Computed values

crystal, symmetry, system, experiment, theory, remark, result
HfO8Zr3, "C222, no. 21", -, -, r²SCAN, -, energy of formation -3.79 eV/atom
Ba2Ga2O5, "Ima2, no. 46", keeping the Ba2In2O5 lattice, -, SCAN, -, mean electron mass 0.20 m_e
Cd4HgS6Zn, "P1, no. 1", -, -, SevenNet-0+D3(BJ) (machine-learned potential), -, volume 24.4 Å³/atom
Al3Rh5, "Cmmm, no. 65", -, -, TM, doubtful: it includes the strain energy of another functional's geometry, energy of formation -0.73 eV/atom
Bi2IS4Sc, "C2/m, no. 12", -, -, PBEsol, -, energy of formation -0.93 eV/atom
CsMg2Ca2As3, Pmmm, -, -, PBEsol, -, mean electron mass 0.17 m_e
Cu4EuP3, "P4/mmm, no. 123", -, -, HSE06, -, elastic constant C13 69.17 GPa; elastic constant C33 169.2 GPa; elastic constant C44 69.64 GPa; largest spin moment on one atom 6.900 μB; Poisson's ratio (Hill average) 0.254; longitudinal speed of sound in a polycrystal 5.117 km/s
VRu7, P-6m2, -, -, SevenNet-l3i5 (machine-learned potential), without LO-TO splitting, top optical phonon 235 cm-1
CoMnV6, "Cmmm, no. 65", "(010) biaxial strain, ε∥ = +1.5%, ε⊥ = 0", -, r²SCAN, -, mean distance to the nearest neighbour 2.527 Å; shortest distance from Co to its first shell of neighbours 2.546 Å; longest distance from Co to its first shell of neighbours 2.561 Å
Ba2S2Se2Si, "P2_1/m, no. 11", -, -, SevenNet-l3i5 (machine-learned potential), -, energy of formation -1.55 eV/atom
AlP, F-43m, on the lattice of AlAs, "unstrained AlP (F-43m): electronic permittivity = 7.54, refractive index = 2.97 (at the band-gap photon energy)", PBEsol, -, mean electronic relative permittivity 8.614; long-wavelength refractive index (mean over directions) 2.935; birefringence (extraordinary less ordinary index) 0.000
O5Sc2Sr2, "P4/mmm, no. 123", -, -, PBEsol, -, elastic constant C33 163.9 GPa; elastic constant C44 45.04 GPa; Poisson's ratio (Hill average) 0.385
LaSiZn, "P-6m2, no. 187", -, -, PBEsol, -, density of states within about 0.2 eV of the Fermi level 0.890 states/eV per atom; mean Fermi velocity 2.851 10⁵ m/s; shear modulus (Hill average) 60.96 GPa; Young's modulus (Hill average) 146.3 GPa; elastic constant C11 176.3 GPa; elastic constant C12 43.73 GPa
Fe2O9Sr3Ti, "P4/mmm, no. 123", -, -, PBEsol, -, net moment 0.44 μB/atom
Ag2VPO6, C2/m, -, -, r²SCAN, doubtful, hole mass (harmonic mean over directions) 4.019 m_e
Co4Ni2Pd5Pt, "P1, no. 1", ordered P1 structure with 40% unlike-atom pairs, -, WC, -, density of states within about 0.4 eV of the Fermi level 1.213 states/eV per atom; spin polarisation near the Fermi level -66.79 %; largest spin moment on one atom 1.946 μB
MoPd7, "I4/mmm, no. 139", under biaxial strain of -2.25% in the (100) plane, -, MEAM (force field), -, volume 14.6 Å³/atom
Au4Ca2GaZn3, "P-4m2, no. 115", uniaxial [110] strain of -1.5%, -, PBEsol, -, volume 19.5 Å³/atom
Ge2Mg, "P6/mmm, no. 191", -, -, MS-B86bl, -, energy of formation 0.02 eV/atom
MnTe2 (manganese ditelluride), "R-3m, no. 166", under biaxial strain of -0.8% in the (0001) plane, "unstrained MnTe2 (Pa-3): ordered moment = 4.28 μB (for Mn, 4 K, neutron diffraction)", rMS-RPBEl, -, density of states within about 0.2 eV of the Fermi level 0.435 states/eV per atom; spin polarisation near the Fermi level 59.86 %; largest spin moment on one atom 3.354 μB
BeBr6GeKNa, "R3, no. 146", -, -, PET-MAD-S 1.6+D3(BJ) (machine-learned potential), without LO-TO splitting, top optical phonon 629 cm-1
CrPt5, "Pm, no. 6", "+2.4% [010] uniaxial strain, lateral dimensions fixed", -, PBEsol+DMFT, -, largest lasting moment of a d shell in the paramagnet 3.503 μB; largest instantaneous moment of a d shell 3.743 μB
CrHfN4Ti2, "Cmmm, no. 65", -, -, r2SCAN+rVV10, -, density of states within about 0.2 eV of the Fermi level 0.425 states/eV per atom; spin polarisation near the Fermi level -4.44 %; largest spin moment on one atom 2.334 μB
Al4Ni2Ru, "R3m, no. 160", -, -, r2SCAN+rVV10, "doubtful: the average over energy may be far from the value at the Fermi level itself, and can even change the other way", density of states within about 0.2 eV of the Fermi level 0.645 states/eV per atom